With DFT-PBEsol, we obtain for Nb4B2SnTe (space group P-6m2) (+2.4% uniaxial strain along [11-20]) an electronic density of states near the Fermi level (within about 0.2 eV) of 0.392 states/eV per atom, an E(ε) − E(0) of 4.534 meV/atom and an axial stress under uniaxial loading (tensile positive) of 4.093 GPa. With DFT-HSE06, we obtain for ZrTaNb (space group I4mm) an electronic density of states near the Fermi level (within about 0.2 eV) of 0.957 states/eV per atom, an average vF of 4.469 10⁵ m/s, a G_Hill of 46.33 GPa, an E_VRH of 124.8 GPa, a second-order elastic constant C11 of 203.9 GPa and a second-order elastic constant C12 of 78.19 GPa. With vdW-DF2, we obtain for Nb3FeRh2 (space group P4/mmm) an electronic density of states near the Fermi level (within about 0.2 eV) of 0.955 states/eV per atom, an electron spin polarization in an energy window around EF of 5.74 % and a largest single-site spin moment (m_max) of 0.826 μB. With DFT-PBEsol, we obtain for CdNi2Ga (space group P4/mmm) (on the lattice of MgNi2Ga) an electronic density of states near the Fermi level (within about 0.2 eV) of 0.529 states/eV per atom, an average vF of 5.497 10⁵ m/s, a direction-averaged Drude plasma frequency of 6.565 eV, a Drude ħω_p (ab-plane component) of 6.730 eV, an unscreened plasma frequency along c of 6.221 eV and a mean ρ0 × λ over crystal directions of 7.479 10⁻¹⁶ Ω m². Calculations on CaCu3 (space group R-3m, #166) with GAM (remark: doubtful: it relaxed to a cell whose proportions differ from the given one's by over 8%) yield an electronic density of states near the Fermi level (within about 0.2 eV) of 0.396 states/eV per atom and an average vF of 8.019 10⁵ m/s. With DFT (LDA), we obtain for InB3Sb4 (space group R3m, #160) (at 10 gigapascals) an electronic density of states near the Fermi level (within about 0.2 eV) of 0.270 states/eV per atom. With HISS, we obtain for Hf2GaO (space group R3m, #160) an electronic density of states near the Fermi level (within about 0.2 eV) of 0.335 states/eV per atom and an average vF of 4.759 10⁵ m/s. Calculations on HfTaTi2N4 (space group Pmm2) (on the lattice of HfZrTi2N4) with optB86b-vdW yield an electronic density of states near the Fermi level (within about 0.2 eV) of 0.433 states/eV per atom. With DFT-r2SCAN, we obtain for NaRhCl6 (space group R-3) an electronic density of states near the Fermi level (within about 0.2 eV) of 0.974 states/eV per atom. With DFT-HSE06, we obtain for MgHfPt4Zn2 (space group P4/mmm, #123) an electronic density of states near the Fermi level (within about 0.2 eV) of 0.248 states/eV per atom. Calculations on Rb3O4F (space group I4/mmm, #139) with DFT-PBEsol yield an electronic density of states near the Fermi level (within about 0.2 eV) of 1.362 states/eV per atom, a G_Hill of 10.29 GPa, an E_VRH of 26.98 GPa, a second-order elastic constant C11 of 40.55 GPa, a second-order elastic constant C12 of 26.78 GPa and a second-order elastic constant C13 of 8.18 GPa. With DFT-HSE06, we obtain for TaNbCu3Al3 (space group P4mm, #99) (+1.5% equibiaxial strain in (001)) an electronic density of states near the Fermi level (within about 0.2 eV) of 0.361 states/eV per atom, an E(ε) − E(0) of 4.643 meV/atom and an average in-plane stress (σxx + σyy)/2 (tensile > 0) of 3.119 GPa. Calculations on NbRuCo2 (space group P4/mmm, #123) with DFT-HSE06 yield an electronic density of states near the Fermi level (within about 0.2 eV) of 0.549 states/eV per atom, an average vF of 5.044 10⁵ m/s, a G_Hill of 151.7 GPa, an E_VRH of 384.8 GPa, a second-order elastic constant C11 of 421.8 GPa and a second-order elastic constant C12 of 241.6 GPa. As measured, CoPt3 (Pm-3m) has an ordered moment of 1.64 μB (for Co, polarized neutron diffraction). With WC, we obtain for CoPt3 (space group I4/mmm, #139) an electronic density of states near the Fermi level (within about 0.2 eV) of 1.317 states/eV per atom, an average vF of 3.093 10⁵ m/s, an electron spin polarization in an energy window around EF of -21.02 % and a largest single-site spin moment (m_max) of 1.947 μB. With optB88-vdW, we obtain for RuAl3 (space group P-3m1, #164) an electronic density of states near the Fermi level (within about 0.2 eV) of 0.555 states/eV per atom. Calculations on PtGe4S2Se3 (space group R3m, #160) with DFT-PBEsol yield an electronic density of states near the Fermi level (within about 0.2 eV) of 0.457 states/eV per atom. Calculations on Sr2Ni2OSe2F2 (space group I4/mmm, #139) (at 12 gigapascals) with DFT (LDA) yield an electronic density of states near the Fermi level (within about 0.2 eV) of 0.498 states/eV per atom. With DFT-HSE06, we obtain for Cu2CdPbO2Te2 (space group Fmm2, #42) (at 2 gigapascals) an electronic density of states near the Fermi level (within about 0.2 eV) of 0.192 states/eV per atom. With DFT (LDA), we obtain for TiW2NbC2 (space group Pm, #6) (at the lattice parameters of TiTa2NbC2) an electronic density of states near the Fermi level (within about 0.2 eV) of 0.389 states/eV per atom. Calculations on 2H-NbSe2 (space group P63/mmc, #194) with HSE06+D3(BJ) yield an electronic density of states near the Fermi level (within about 0.2 eV) of 0.732 states/eV per atom. With LAK, we obtain for TiPtNiZn (space group I-4m2, #119) (remark: doubtful: the average over energy may be far from the value at the Fermi level itself, and can even change the other way) an electronic density of states near the Fermi level (within about 0.2 eV) of 0.353 states/eV per atom. Calculations on TaRhCoCu (space group F-43m, #216) with r²SCAN+rVV10 yield an electronic density of states near the Fermi level (within about 0.2 eV) of 0.265 states/eV per atom and an average vF of 4.171 10⁵ m/s. With DFT (LDA), we obtain for Ti4CoAg (space group P4/mmm, #123) an electronic density of states near the Fermi level (within about 0.2 eV) of 0.749 states/eV per atom and a largest single-site spin moment (m_max) of 0.000 μB. With DFT-PBEsol, we obtain for TaRuCoAl (space group P4mm, #99) an electronic density of states near the Fermi level (within about 0.2 eV) of 0.571 states/eV per atom, an average vF of 2.960 10⁵ m/s, a G_Hill of 96.08 GPa, an E_VRH of 252.2 GPa, a second-order elastic constant C11 of 329.2 GPa and a second-order elastic constant C12 of 188.8 GPa. With r²SCAN+SOC, we obtain for Au2HgPbTe4 (space group I-42m) an electronic density of states near the Fermi level (within about 0.2 eV) of 0.323 states/eV per atom. Calculations on L12 ZrPt3 (space group Pm-3m, #221) with DFT-r2SCAN yield an electronic density of states near the Fermi level (within about 0.2 eV) of 0.150 states/eV per atom and an average vF of 3.976 10⁵ m/s. Calculations on ZrCoZn (space group Cmcm, #63) (uniaxial [001] strain of -0.8%) with DFT-HSE06 yield an electronic density of states near the Fermi level (within about 0.2 eV) of 0.407 states/eV per atom, an E(ε) − E(0) of 0.547 meV/atom and an axial stress under uniaxial loading (tensile positive) of -1.426 GPa. Calculations on VIr2Zn (space group P4/mmm, #123) with AM05 yield an electronic density of states near the Fermi level (within about 0.2 eV) of 0.749 states/eV per atom and an average vF of 5.054 10⁵ m/s. With HSEsol+SOC, we obtain for BaIn2Ga2 (space group I4/mmm) an electronic density of states near the Fermi level (within about 0.2 eV) of 0.200 states/eV per atom. Calculations on Nb6MoPt (space group Pm-3, #200) with DFT-r2SCAN yield an electronic density of states near the Fermi level (within about 0.2 eV) of 0.948 states/eV per atom. With WC, we obtain for Zr5Mo (space group C2/m, #12) an electronic density of states near the Fermi level (within about 0.2 eV) of 1.332 states/eV per atom. With DFT-r2SCAN, we obtain for Ti3NiRh2 (space group P4/mmm) an electronic density of states near the Fermi level (within about 0.2 eV) of 1.191 states/eV per atom.